## Cr2C (Fddd), -1.5% biaxial strain in the (001) plane
r²SCAN results
volume per atom: 9 Å3/atom

## Ba2CdSe2F2 (P-4m2), +3.6% shear strain between [100] and [001]
GGA-PBEsol results
threshold energy for strong absorption (10 per micrometer): 3.073 eV
reflectance R at λ = 589 nm: 20.64 %
refractive index at 589 nm: 2.661
imaginary part of the refractive index at 589 nm: 0.097
refractive index at 193 nm: 1.622
imaginary part of the refractive index at 193 nm: 1.625

## HfSe₂ (Pca2₁)
HSE results
computed min. direct gap: 1.870 eV
measured: HfSe2 (1T, P-3m1): smallest direct gap = 2.02 eV (reflectivity)

## CuInSnSe₄ (Imma)
r²SCAN results
volume per atom: 24 Å3/atom

## Ti3Ta3C4 (P3m1)
GGA-PBEsol results
average DOS within approximately ±0.2 eV of the Fermi level: 0.619 states/eV per atom

## MgPd₄Pt₄ (I4/mmm)
vdW-DF2 results
average DOS within approximately ±0.2 eV of the Fermi level: 1.167 states/eV per atom

## MnMoFe₂As₄ (Pm)
PET-OMat-S (machine-learned potential) results
lowest zone-centre optic mode frequency (negative when imaginary): 114.3 cm⁻¹

## NbVRu3Ge2 (R3m)
RPA@r2SCAN results
E_f: -0.4 eV/atom